Crystal  Space group  Case  Theory  Remark  Result  observed
monoclinic LaScO3  P2/c  constrained to the LaLuO3 lattice  HISS  -  theoretical bandgap energy 5.54 eV  unstrained LaScO3 (Pnma): band gap = 6.0 eV (onset of optical conductivity)
ZrFe2Sb  P63/mmc  -  r2SCAN  not the ground state  net spin moment 1.04 μB/atom  -